Crystal; Space group; System; experiment; Functional; Remark; Result
hexagonal rhenium diboride; P63/mmc, no. 194; -; -; DFT (PBE); -; formation enthalpy -0.43 eV atom⁻¹
InBN2; P-4m2; -3% biaxial strain in the (001) plane, other dimensions held; -; DFT (PBE); -; calculated band gap 0.90 eV
NbSiC; P4/nmm, no. 129; -; -; LAK; -; mean density of states in a window of roughly ±0.2 eV centred on E_F 0.438 states/eV per atom
dibarium silicide; Pnma, no. 62; -; a = 8.43, b = 5.4, c = 9.88 Å (diffraction, on the paper's own axes); DFT (PBEsol); -; "volumetric mass density 4.606 g/cc; average nearest-neighbour interatomic distance 3.274 Å; unit cell dimension a 8.294 Å; cell length b 5.278 Å; c 9.972 Å; first-shell ⟨d⟩ at the Ba site 3.377 Å"
GaB2N2P; P3m1, no. 156; -; -; DFT (PBEsol); -; frequency of the lowest Γ-point optical mode (negative values denote imaginary frequencies) 144.5 cm⁻¹
β-LiAg; Pm-3m, no. 221; ε_biax = +2% in the (110) plane, all other strains zero; -; PET-OMat-S (machine-learned potential); -; frequency of the lowest Γ-point optical mode (negative values denote imaginary frequencies) 277.7 cm⁻¹
intermetallic CuIr; P-6m2, no. 187; -; -; PET-OMAD-S (machine-learned potential); -; "Voigt–Reuss–Hill shear modulus 96.60 GPa; E_Hill 256.8 GPa; elastic constant C11 439.7 GPa; elastic constant C12 207.7 GPa; elastic constant C13 147.7 GPa; elastic constant C33 382.7 GPa"
ordered Li2Se0.5S0.5; R-3m, no. 166; periodic 2/2 multilayer; -; r2SCAN meta-GGA; -; calculated band gap 3.45 eV
zinc-blende AlAs; F-43m; -; Poisson's ratio = 0.3 (zincblende), longitudinal speed of sound = 5.7 km/s (approximate, derived from GaAs/AlAs superlattice line frequencies with elastic model, along growth axis, Raman folded acoustic phonons), Debye temperature = 417 K (sphalerite); DFT (PBEsol); -; "polycrystalline Poisson's ratio ν (Hill average) 0.270; longitudinal wave velocity of the polycrystalline aggregate 5.817 km/s; polycrystalline shear wave velocity 3.267 km/s; elastic-constant Debye temperature T_D 381.1 K"
NaNGeO; R3m; -; -; HSE06@PBE; -; calculated band gap 1.50 eV
ZrW2; Fd-3m; -; -; PET-OMat-S (machine-learned potential); without LO-TO splitting; top zone-centre optical mode 257 cm⁻¹
AgNCO; R3m, no. 160; -; -; DFT (PBEsol); -; incompressibility 30 GPa
CrB-type calcium monosilicide; -; -; -; r2SCAN meta-GGA; doubtful; mean Fermi speed 3.564 10⁵ m/s
TiSiC2; P3m1, no. 156; +2% uniaxial deformation along [0001]; -; PET-OMAD-S (machine-learned potential); -; "directionally averaged lattice thermal conductivity κ_L at 300 K 90.55 W m⁻¹ K⁻¹; in-plane (⊥ c) lattice thermal conductivity at 300 K 108.1 W m⁻¹ K⁻¹; c-axis κ_lat at 300 K 55.41 W m⁻¹ K⁻¹; direction-averaged lattice contribution to the thermal conductivity at 300 K with every element isotopically pure 99.06 W m⁻¹ K⁻¹"
antiperovskite Ni3CdN; -; +2% biaxial strain parallel to (001); unstrained Ni3CdN (Pm-3m): volume = 11.40 Å³/atom (diffraction); DFT (PBEsol); -; volume 11.2 Å^3/atom
ordered In0.25Ga0.75Sb; P-4m2, no. 115; -; -; LAK; -; volume 32.4 Å^3/atom
palladium silicide; Fm-3m, no. 225; -; -; r2SCAN meta-GGA; without LO-TO splitting; top zone-centre optical mode 317 cm⁻¹
Mg2TiSnO6 (magnesium titanium tin oxide); R3, no. 146; -; -; rigid-ion Morse (force field); -; "Voigt–Reuss–Hill shear modulus 73.75 GPa; E_Hill 191.1 GPa; maximum phonon frequency at Γ (simulation cell) 772.4 cm⁻¹; ΔE_mix vs. R-3 MgTiO3 and R-3 MgSnO3 1.548 meV per atom; polycrystalline Poisson's ratio ν (Hill average) 0.296; longitudinal wave velocity of the polycrystalline aggregate 7.358 km/s"
ordered Mg0.5Zn0.5Se; R3m, no. 160; -; -; PET-OMAD-S (machine-learned potential); -; incompressibility 53 GPa
α-lithium aluminate; R-3m, no. 166; -; LiAlO2 (phase not stated): Debye temperature = 676 K (calorimetric, low-temperature heat capacity); DFT (PBEsol); -; "elastic constant C33 256.0 GPa; elastic constant C44 65.11 GPa; polycrystalline Poisson's ratio ν (Hill average) 0.208; longitudinal wave velocity of the polycrystalline aggregate 9.254 km/s; polycrystalline shear wave velocity 5.622 km/s; elastic-constant Debye temperature T_D 922.1 K"
AlBAs2; P-4m2, no. 115; +1% uniaxial deformation along [100]; -; HSE06@PBE; -; calculated band gap 1.27 eV
fluorite-type PtGa2; Fm-3m; +2% biaxial strain in the (110) plane; unstrained PtGa2 (Fm-3m): volume = 17.21 Å³/atom (diffraction); DFT (PBE); -; volume 18.3 Å^3/atom
AlB2-type zirconium diboride; -; under 2.5 GPa pressure; ZrB2 (P6/mmm) at ambient pressure: volume = 10.18 Å³/atom (diffraction); PET-MAD-S 1.6 (machine-learned potential); -; volume 10.1 Å^3/atom
Ga2AlP2Sb; Cm, no. 8; -; -; vdW-DF; -; formation enthalpy -0.41 eV atom⁻¹